Within PBE0@PBE, In2Ga2SSe3 [P3m1] (-2% biaxial strain in the (0001) plane) is found to have a calculated E_g^dir of 2.191 eV.
Within GW (G₀W₀@PBEsol), NiSi₃P₄ [I4̄2m, #121] is found to have a calculated E_g^dir of 0.760 eV.
In the lab, CuBr (F-43m) shows an optical gap of 2.97 eV (the lowest exciton, extrapolated to 0 K). Within GW (G₀W₀@PBEsol), CuBr-IV [P4/nmm, #129] is found to have a calculated E_g^dir of 1.756 eV.
In₆Ga₂Se₅S₃ [Pm, #6] (-2.4% (001) biaxial strain) was studied in PBEsol+D3(BJ), where its calculated E_g^dir equals 0.923 eV.
Within PBE0, tetragonal PbTiO3 [P4mm] (at 10 GPa) is found to have a calculated E_g^dir of 3.511 eV.
Within HSE06, SiGe3O8 [C2] (+2% uniaxial strain along [010], other dimensions held) is found to have a calculated E_g^dir of 5.779 eV.
As measured, LaNbO4 (monoclinic fergusonite, C2/c) has a band gap of 4.35 eV (powder, UV-vis diffuse reflectance). Within r2SCAN, LaNbO₄ [P2/c, #13] is found to have a calculated E_g^dir of 4.130 eV.
Si2GeO6 [C2] (+0.8% biaxial strain in the (001) plane) was studied in B3LYP, where its calculated E_g^dir equals 7.212 eV.
Experiment gives unstrained AlN (wurtzite, P63mc) a band gap of 6.28 eV (300 K). Within HSE06@PBE, w-AlN (uniaxial [112̄0] strain of +2.4%) is found to have a calculated E_g^dir of 5.351 eV.
Within PBEsol0, ordered W₀.₅Mo₀.₅O₃ [P4mm, #99] is found to have a calculated E_g^dir of 1.863 eV.
ordered PbSe₀.₈Te₀.₂ [C2/m, #12] (under 0.5 GPa) was studied in HSE06, where its calculated E_g^dir equals 0.903 eV.
Within HSE06, ScInGa2O6 [P-3m1] (-1% biaxial strain in the (0001) plane) is found to have a calculated E_g^dir of 4.044 eV.